{"compound": "SrNiPdSn", "space_group": "P-6m2", "method": "SevenNet-0 (machine-learned potential)", "cell volume per atom [Å3/atom]": 22.7}
{"compound": "SnHf₄S₆Se₄", "space_group": "No. 156", "system": "under 0.5 GPa", "method": "r²SCAN+D3(BJ)", "cell volume per atom [Å3/atom]": 23.2}
{"compound": "C₆FI₂N₃O₆", "space_group": "No. 5", "method": "r²SCAN+D4", "cell volume per atom [Å3/atom]": 16.2}
{"compound": "Pb₂Sn₂SSe₃", "space_group": "No. 156", "system": "under 1.5 GPa", "method": "r²SCAN", "cell volume per atom [Å3/atom]": 33.1}
{"compound": "Au₂LaSi₂", "space_group": "No. 129", "method": "HSE", "cell volume per atom [Å3/atom]": 19.6, "expt.": "Au2LaSi2 (I4/mmm): volume 19.15 Å³/atom (diffraction)"}
{"compound": "CoAlNbTi₃", "space_group": "No. 38", "method": "r²SCAN", "cell volume per atom [Å3/atom]": 15.7}
{"compound": "Y3ScO6", "space_group": "R3", "system": "+1.6% uniaxial strain along [0001]", "method": "GGA-PBEsol", "cell volume per atom [Å3/atom]": 13.6}
{"compound": "GaPtIrFe", "space_group": "No. 216", "method": "GGA-PBEsol", "cell volume per atom [Å3/atom]": 13.8}
{"compound": "Mo₂NbS₃Se₃", "space_group": "No. 156", "system": "under uniaxial strain of -1% in the [11̄00] direction", "method": "rev-vdW-DF2", "cell volume per atom [Å3/atom]": 19.4}
{"compound": "scandium phosphide (ScP)", "space_group": "No. 187", "method": "r²SCAN", "cell volume per atom [Å3/atom]": 19.6, "expt.": "ScP (Fm-3m): volume 18.74 Å³/atom (diffraction)"}
{"compound": "Co₂Ni₃", "space_group": "No. 65", "method": "r²SCAN", "cell volume per atom [Å3/atom]": 10.8}
{"compound": "PbCl2-type cadmium(II) fluoride", "method": "PET-MAD-S 1.6+D3(BJ) (machine-learned potential)", "cell volume per atom [Å3/atom]": 11.8, "expt.": "CdF2 (Fm-3m): volume 13.03 Å³/atom (diffraction)"}
{"compound": "Ti₃ZrHf₄O₄", "space_group": "No. 8", "method": "MACE-MPA-0 (machine-learned potential)", "cell volume per atom [Å3/atom]": 14.4}
{"compound": "Ni3Pd2Cu", "space_group": "P-3m1", "system": "at 3 GPa", "method": "MACE-MPA-0 (machine-learned potential)", "cell volume per atom [Å3/atom]": 12.6}
{"compound": "AlPt₅Ge", "space_group": "No. 123", "method": "GGA-PBEsol", "cell volume per atom [Å3/atom]": 15.4}
{"compound": "Sc₅SeTe₄", "space_group": "No. 166", "method": "DFT-LDA", "cell volume per atom [Å3/atom]": 22.9}
{"compound": "F", "space_group": "I4/m", "method": "PET-MAD-S 1.6+D3(BJ) (machine-learned potential)", "cell volume per atom [Å3/atom]": 15.3}
{"compound": "Ni₇Ru₃", "space_group": "No. 12", "method": "MACE-MPA-0 (machine-learned potential)", "cell volume per atom [Å3/atom]": 11.9}
{"compound": "Pt₂V₂S₆TeSe", "space_group": "No. 8", "method": "GGA-PBEsol", "cell volume per atom [Å3/atom]": 18.7}
{"compound": "BiNSe₂F₆", "space_group": "No. 65", "method": "HSE06+D3", "remark": "doubtful: two programs disagree under rev-vdW-DF2", "cell volume per atom [Å3/atom]": 20.0}
{"compound": "Ni₄HfMg", "space_group": "No. 216", "system": "under biaxial strain of -1.2% in the (001) plane", "method": "optB86b-vdW", "cell volume per atom [Å3/atom]": 12.9}
{"compound": "RbFeO6I", "space_group": "P312", "system": "at 5 GPa", "method": "SCAN", "cell volume per atom [Å3/atom]": 14.5}
{"compound": "MoNbN₂", "space_group": "No. 166", "system": "under 6 GPa", "method": "GGA-PBEsol", "cell volume per atom [Å3/atom]": 10.0}
{"compound": "Al₂Ni₄IrRuC", "space_group": "No. 123", "system": "under uniaxial strain of +3.6% in the [110] direction", "method": "GGA-PBEsol", "cell volume per atom [Å3/atom]": 11.6}
{"compound": "CoPt2Ni8", "space_group": "C2/m", "system": "-1% biaxial strain in the (010) plane", "method": "GGA-PBEsol", "cell volume per atom [Å3/atom]": 11.3}
{"compound": "SnIn₂S", "space_group": "No. 8", "method": "GGA-PBEsol", "cell volume per atom [Å3/atom]": 31.5}
{"compound": "Ga₆Hg₂CdHf₃", "space_group": "No. 12", "method": "r²SCAN", "cell volume per atom [Å3/atom]": 18.0}
{"compound": "Ti₂N₂Se", "space_group": "No. 164", "method": "HSE", "cell volume per atom [Å3/atom]": 12.6}
{"compound": "Sr₂CdO₃", "space_group": "No. 12", "method": "r²SCAN", "cell volume per atom [Å3/atom]": 15.6}
{"compound": "PtNiCoTa", "space_group": "No. 216", "method": "MS2", "cell volume per atom [Å3/atom]": 13.0}
{"compound": "body-centered cubic elemental silver", "system": "under 7.5 GPa", "method": "rSCAN", "cell volume per atom [Å3/atom]": 16.4, "expt.": "Ag (Fm-3m) at ambient pressure: volume 17.06 Å³/atom (diffraction)"}
{"compound": "In₃AuCo₂Ni₄", "space_group": "No. 6", "system": "under biaxial strain of +0.75% in the (001) plane", "method": "HSE", "remark": "doubtful", "cell volume per atom [Å3/atom]": 16.3}